DFT results

hybrid DFT (HSE06) run on TiAg8 in I4/mmm (remark: doubtful: the cell isn't fully relaxed) finished: calculated band gap = 0.00 eV
DFT (LDA) run on Ir₂NiCu₂Al₅ in Cm, #8 finished: calculated band gap = 0.00 eV
GW (G₀W₀@r2SCAN) run on ordered Si₀.₅Sn₀.₅ in P3̄m1, #164, under uniaxial strain of +1% in the [112̄0] direction (remark: doubtful) finished: calculated band gap = 0.66 eV
DFT (LDA) run on Co₂Ag₃Ni₃ in Amm2, #38 finished: calculated band gap = 0.00 eV
r2SCAN+D3(BJ) run on VSSe in Cm, #8 (remark: doubtful: the gap is so narrow that the bands may be crossed or inverted) finished: calculated band gap = 0.05 eV
hybrid DFT (HSE06) run on Sc6SnGeS4 in C2/m, -2% uniaxial strain along [010] finished: calculated band gap = 0.00 eV
optB88-vdW run on Cu6MoO8 in Pm-3, -3.6% uniaxial strain along [110], other dimensions held finished: calculated band gap = 0.00 eV
hybrid DFT (HSE06) run on Sc2Te3 in Fddd, +1.5% biaxial strain in the (100) plane, other dimensions held finished: calculated band gap = 0.80 eV
BEEF-vdW run on V₅Ir in Cmmm, #65 finished: calculated band gap = 0.00 eV
r2SCAN+D4 run on C₂Cl₄N₃Bi in Cmcm, #63 finished: calculated band gap = 0.00 eV
HSEsol run on V₂GaC in P6₃/mmc, #194, (101̄0)-plane biaxial strain: +2.4%, cell clamped out of plane finished: calculated band gap = 0.00 eV
hybrid DFT (HSE06) run on ordered Hf₀.₇₅Ti₀.₂₅TaSi in Amm2, #38 finished: calculated band gap = 0.00 eV
DFT-PBEsol run on BaMg₂AgSi in I4mm, #107, +1% isotropic strain within the (001) plane finished: calculated band gap = 0.00 eV
evGW@r2SCAN run on TiGa₂F₈ in C2/m, #12 finished: calculated band gap = 6.89 eV
r2SCAN0 run on beta-tin monosulfide, (010)-plane biaxial strain: +2%, cell clamped out of plane finished: calculated band gap = 1.94 eV [experiment: unstrained SnS (orthorhombic, Pnma): band gap = 1.1 eV (approximate)]
DFT-PBEsol run on KBiSTe in R3m, #160 finished: calculated band gap = 1.39 eV
hybrid DFT (HSE06) run on Nb₂IrCo in R3̄m, #166 (remark: doubtful: the cell isn't fully relaxed) finished: calculated band gap = 0.00 eV
DFT-PBEsol run on Ba₃RuO₅ in Immm, #71 finished: calculated band gap = 0.00 eV
rev-vdW-DF2 run on ZrPt₂S₆ in C2/m, #12, -1.5% uniaxial deformation along [010], cell otherwise fixed finished: calculated band gap = 0.76 eV
hybrid DFT (HSE06) run on Ba₂FeO₅ in I4mm, #107, FM configuration finished: calculated band gap = 0.00 eV
DFT-PBEsol run on Rh₅Sn₃ in Cmmm, #65 finished: calculated band gap = 0.00 eV
r2SCAN+rVV10 run on HfPo in P63/mmc finished: calculated band gap = 0.00 eV
DSH run on zinc telluride in R3m, #160 finished: calculated band gap = 2.58 eV [experiment: ZnTe (F-43m): band gap = 2.26 eV (bulk)]
DFT (r2SCAN) run on PbZnSe₂ in I4̄2d, #122 (remark: doubtful: it relaxed to a cell whose proportions differ from the given one's by over 8%) finished: calculated band gap = 1.32 eV
DFT (r2SCAN) run on magnesium germanium phosphide in I4̄2d, #122, +2% isotropic strain within the (001) plane finished: calculated band gap = 1.55 eV [experiment: unstrained MgGeP2 (sphalerite, F-43m): band gap = 2.0 eV]
B1WC run on cesium hexafluoroscandate in Fm3̄m, #225, in the Cs₃TbF₆ lattice finished: calculated band gap = 7.76 eV
BEEF-vdW run on HfCu₂Zn in P4/mmm, #123, in the TiCu₂Zn lattice (remark: doubtful: it relaxed to a cell whose proportions differ from the given one's by over 8%) finished: calculated band gap = 0.00 eV
HSE06+D3 run on P in R-3m, +1.2% uniaxial strain along [0001] finished: calculated band gap = 3.75 eV [experiment: unstrained P (black phosphorus (orthorhombic layered), Cmce): band gap = 0.29 eV (2 K, photoluminescence)]
hybrid DFT (HSE06) run on HfV₃O₆ in R3̄, #148 finished: calculated band gap = 2.31 eV
vdW-DF-cx run on BaGe2Te3 in P-3m1, on the lattice of BaSn2Te3 finished: calculated band gap = 0.89 eV
DFT-PBEsol run on NbRu₂Al in P4/mmm, #123, (100)-plane biaxial strain: -1.5%, cell clamped out of plane finished: calculated band gap = 0.00 eV
r2SCANh run on Cu2GaAlSe4 in Aem2 finished: calculated band gap = 0.73 eV [experiment: CuAl0.5Ga0.5Se2 (alloy): band gap = 2.21 eV (single crystal, 10 K, from A exciton series, wavelength-modulated reflectivity)]